First-principles data

Within PBE, zincite (ZnO) (+1% [0001] uniaxial strain) is found to have a volume of 12.5 Å³/atom. In the lab, unstrained ZnO (P63mc) shows a volume of 11.80 Å³/atom (diffraction).
Within PET-OMAD-S (machine-learned potential), Ga5As3Sb2 in Cm (-0.75% biaxial strain in the (001) plane) is found to have a volume of 24.7 Å³/atom.
Within PET-OMAD-S (machine-learned potential), damiaoite (In2Pt) is found to have a volume of 21.6 Å³/atom. Measurements on it find a volume of 21.37 Å³/atom (diffraction).
L12 Ni3Ge was studied in LDA, where its volume equals 10.6 Å³/atom.
Within r2SCAN, TaTi2N3 in R32 is found to have a volume of 10.1 Å³/atom.
Within PBEsol, SnHfZnMgO6 in R3 (+1.2% [0001] uniaxial strain) is found to have a volume of 11.4 Å³/atom.
Within PET-OMAD-S (machine-learned potential), In4B2P3Sb2As in Cm is found to have a volume of 21.0 Å³/atom.
the scandium vanadium niobium oxide ScVNb2O8 in C222 was studied in PBEsol, where its volume equals 12.5 Å³/atom.
the Ag-In compound AgIn in C2/m (biaxially strained by -1.2% in the (001) plane) was studied in r2SCAN, where its volume equals 20.7 Å³/atom.
ordered Ge0.75Sn0.25O2 in P2/m was studied in r2SCAN, where its volume equals 10.0 Å³/atom.
tetragonal perovskite TiBaO3 (biaxially strained by -1.2% in the (001) plane) was studied in PBE, where its volume equals 13.5 Å³/atom. Experimentally, unstrained TiBaO3 (P4mm) has a volume of 12.85 Å³/atom (diffraction).
Within PBEsol, the Ti-Mo-Co compound TiMoCo in Ima2 (biaxially strained by +1.2% in the (100) plane) is found to have a volume of 13.9 Å³/atom.
the scandium aluminum nitride Sc2AlN3 in I4/mmm (+3% [110] uniaxial strain) was studied in SevenNet-0+D3(BJ) (machine-learned potential), where its volume equals 10.5 Å³/atom.
the silver iron titanium oxide AgFeTiO4 in Imma was studied in PBE+U, where its volume equals 12.2 Å³/atom.
Within rev-vdW-DF2, PbSiPAs in R3m is found to have a volume of 23.4 Å³/atom.
InN in F-43m (-1.5% uniaxial strain along [110]) was studied in PBEsol, where its volume equals 15.4 Å³/atom. In the lab, unstrained InN (P63mc) shows a volume of 15.39 Å³/atom (diffraction).
Within r2SCAN, β-quartz GeO2 is found to have a volume of 16.4 Å³/atom. As measured, GeO2 (P42/mnm) has a volume of 9.22 Å³/atom (diffraction).
ordered Ge1.5Si1.5N4 in Cc (biaxially strained by +3% in the (001) plane) was studied in CHGNet 0.3.0 (machine-learned potential), where its volume equals 12.2 Å³/atom.
NbWS2Se2 in P3m1 (-1.6% biaxial strain in the (0001) plane) was studied in PBE+D3(BJ), where its volume equals 18.7 Å³/atom.
GeSi7 in Pm was studied in PBEsol, where its volume equals 20.3 Å³/atom.
ordered Ca0.5Ba0.5TiO3 in P4mm was studied in PBEsol, where its volume equals 12.1 Å³/atom.
Within PET-OMat-S (machine-learned potential), Li6NSb in P-6m2 is found to have a volume of 14.6 Å³/atom.
Within PBE, the Ag-Cu-In-Sn compound Ag3CuIn2Sn2 in Pm (biaxially strained by +1.6% in the (100) plane) is found to have a volume of 21.7 Å³/atom.
ZnTe in P63mc was studied in PBE+D3(BJ), where its volume equals 28.6 Å³/atom. Experiment gives ZnTe (F-43m) a volume of 28.22 Å³/atom (diffraction).